DFT results

vdW-DF3-opt2 run on cristobalite-type boron orthophosphate [I-4, No. 82] finished: volume = 10.4 Å³ per atom [lab value: volume 10.38 Å³/atom (diffraction)]
RPBE run on monoclinic potassium orthotungstate (K2WO4) [C2/m, No. 12] finished: volume = 21.0 Å³ per atom [lab value: volume 18.36 Å³/atom (diffraction)]
revTPSS run on AuCu3-type YPt3 finished: volume = 16.8 Å³ per atom [lab value: volume 16.93 Å³/atom (diffraction)]
optB88-vdW run on monoclinic disodium trititanate (Na2Ti3O7) [P21/m, No. 11] finished: volume = 12.2 Å³ per atom [lab value: volume 12.16 Å³/atom (diffraction)]
BEEF-vdW run on orthorhombic indium sesquitelluride (In2Te3) [Imm2, No. 44] finished: volume = 39.0 Å³ per atom [lab value: In2Te3 (F-43m): volume 35.18 Å³/atom (diffraction)]
rev-vdW-DF2 run on tetragonal yttrium tetraboride (YB4) [P4/mbm, No. 127] finished: volume = 10.1 Å³ per atom [lab value: volume 10.16 Å³/atom (diffraction)]
PBE run on hübnerite (manganese tungsten oxide) finished: volume = 11.6 Å³ per atom [lab value: volume 11.53 Å³/atom (diffraction)]
PBE run on orthorhombic CsSmGeSe4 [P212121, No. 19] finished: volume = 33.2 Å³ per atom [lab value: volume 31.04 Å³/atom (298 K, diffraction)]
PBE run on cubic sodium bromate (NaBrO3) [P213, No. 198] finished: volume = 15.9 Å³ per atom [lab value: volume 15.09 Å³/atom (diffraction)]
PBE+D3 run on delta-TaN [Fm-3m] finished: volume = 10.5 Å³ per atom [lab value: TaN (P6/mmm): volume 11.28 Å³/atom (diffraction)]
r2SCAN+D3 run on SrGa2S4 [Fddd] finished: volume = 23.2 Å³ per atom
PBE run on B19 TiPt [Pmma, No. 51] finished: volume = 15.7 Å³ per atom [lab value: TiPt (Pm-3m): volume 16.26 Å³/atom (diffraction)]
rVV10 run on monoclinic Tl2CeP2S7 [P21/c, No. 14] finished: volume = 25.6 Å³ per atom [lab value: volume 25.06 Å³/atom (175 K, diffraction)]
LAK run on gillespite I (BaFeSi4O10) finished: volume = 14.5 Å³ per atom [lab value: volume 14.19 Å³/atom (diffraction)]
HSE06+D3 run on hexagonal K3SmGa3B12S12I [P6322, No. 182] finished: volume = 20.0 Å³ per atom [lab value: volume 21.05 Å³/atom (293 K, diffraction)]
r2SCAN+D3 run on AuCu3-type YbIn3 finished: volume = 23.8 Å³ per atom [lab value: volume 24.51 Å³/atom (diffraction)]